DFT-r2SCAN run on Mn2OS (space group P-6m2), at 10 GPa finished: net magnetization = 1.50 Bohr magnetons per atom
DFT-r2SCAN run on Li₃Fe₃PdO₈ (space group R3̄m, #166), +0.8% (0001) biaxial strain finished: maximum spin magnetic moment on a single atom = 4.117 μ_B, E_strain = 1.136 meV/atom, mean in-plane stress σ_∥ (positive = tensile) = 2.631 GPa
DFT-PBE run on BaAl₂HfO₆ (space group P4/mmm, #123), pressure: 6 GPa finished: lowest ω_opt(Γ) (< 0 if imaginary) = -216.7 cm^-1
DFT-HSE06 run on CoHfO₃ (space group R3̄, #148) finished: net magnetization = 0.60 Bohr magnetons per atom
DFT (LDA) run on HfNbGe₂O₈ (space group I4̄m2, #119) finished: ΔH_f = -2.58 eV atom⁻¹
DFT-PBEsol run on rock-salt ScN (space group Fm3̄m, #225) finished: bulk modulus = 214 GPa; vs experimental value: bulk modulus = 221 GPa (powder, synchrotron XRD in a diamond anvil cell to 53.9 GPa)
LAK run on H2MnO2 (space group C2/m), -1% uniaxial strain along [100] finished: net magnetization = 0.00 Bohr magnetons per atom
revPBE run on PtAg3 (space group Cmmm) finished: calculated bandgap energy = 0.00 eV
DFT-r2SCAN run on GaAs, -2% (001) biaxial strain finished: E_strain = 7.305 meV/atom, mean in-plane stress σ_∥ (positive = tensile) = -2.665 GPa
DFT-PBE run on GaAl2AsSb2 (space group P3m1) finished: volume = 27.9 Å^3/atom
vdW-DF2 run on ordered Si₀.₅Ge₀.₅ (space group Imm2, #44), +1% (010) biaxial strain finished: calculated minimum direct band gap = 0.649 eV
optB88-vdW run on TaRe (space group P4/nmm) (remark: doubtful: it includes the strain energy of another functional's geometry) finished: ΔH_f = -0.17 eV atom⁻¹